[r²SCAN] beta-WB: V/N = 10.3 A^3/atom; vs lab value: WB (I41/amd): volume 10.27 Å³/atom (diffraction)
[r²SCAN] orthorhombic TiNiSi (Pnma): V/N = 12.9 A^3/atom; vs lab value: volume 13.19 Å³/atom (diffraction)
[r²SCAN] CaBi₂O₄ (C2/c): V/N = 17.7 A^3/atom
[r2SCAN+rVV10] PtSiS (Pbca): V/N = 16.5 A^3/atom